First-principles data

WVC₂ (Pmm2) by PW91 (remark: doubtful) => D(E) averaged from about 0.4 eV below to about 0.4 eV above EF 0.621 states/eV per atom
CuSnO₂ (P4mm), ultrathin sheet, layer count 1 by r2SCAN meta-GGA => D(E) averaged from about 0.2 eV below to about 0.2 eV above EF 0.217 states/eV per atom
MoSeTe (Pm), ultrathin sheet, layer count 1 by MACE-MPA-0 (machine-learned potential) (remark: doubtful: it includes the strain energy of another functional's geometry) => formation energy -0.42 eV/atom
ordered Ge₀.₂₅Si₀.₇₅ (C2/m), neutral Siᵢ, Ge-rich limit, 32-atom supercell by PET-MAD-S 1.6 (machine-learned potential) => E_form 4.20 eV
ordered Cs₀.₅K₀.₅F (P4/mmm), Ba_Cs, 1/8 substitution by DFT (PBE) => length of lattice vector a 4.157 angstrom, lattice parameter c 5.847 angstrom, mean dopant–neighbour distance over the 6 closest atoms 2.649 angstrom, relative variation of the volume per atom 1.513 %
Ge5SSe2Te2 (Cm) by DFT (PBEsol) => atomic volume 23.4 Å3/atom
CsGeBr₂Cl (Cm) by r2SCAN meta-GGA => atomic volume 35.0 Å3/atom
(112̄0) InGa₂SbAs₂ surface (P3m1), 8.6 Å thick layer by r2SCAN meta-GGA => computed electronic band gap 1.18 eV
FeB (Pnma) by DFT (PBEsol) => length of lattice vector a 5.315 angstrom, length of lattice vector b 2.941 angstrom, lattice parameter c 3.958 angstrom, calculated density 7.157 g/cm3, mean nearest-neighbour distance 1.955 angstrom, separation of the closest pair of atoms 1.793 angstrom; vs experiment: a = 5.501, b = 2.948, c = 4.06 Å (powder X-ray diffraction, on the paper's own axes), density 6.75 g/cm³
VSnS4 (P2/m), Al substituting for Sn, 1 in 4 by PBE+D3(BJ) (remark: not the ground state) => substitutional energy -1.39 eV
MoSTe (P6₃mc), ultrathin sheet, layer count 1 by DFT-LDA (remark: doubtful) => ionization potential 4.71 eV
CoNi₄Si₁₀ (C2/m) by vdW-DF2 => atomic volume 14.5 Å3/atom